- MoO6Ta2V (R3): WC maximum local spin moment 1.863 μB
- O4TiZr(100) (I-4m2), 9.7 Å film: HSE06 calculated Eg (direct) 4.230 eV [lab value: bulk O4TiZr (alloy, Pbcn): band gap = 3.65 eV (diffuse reflectance at room temperature)]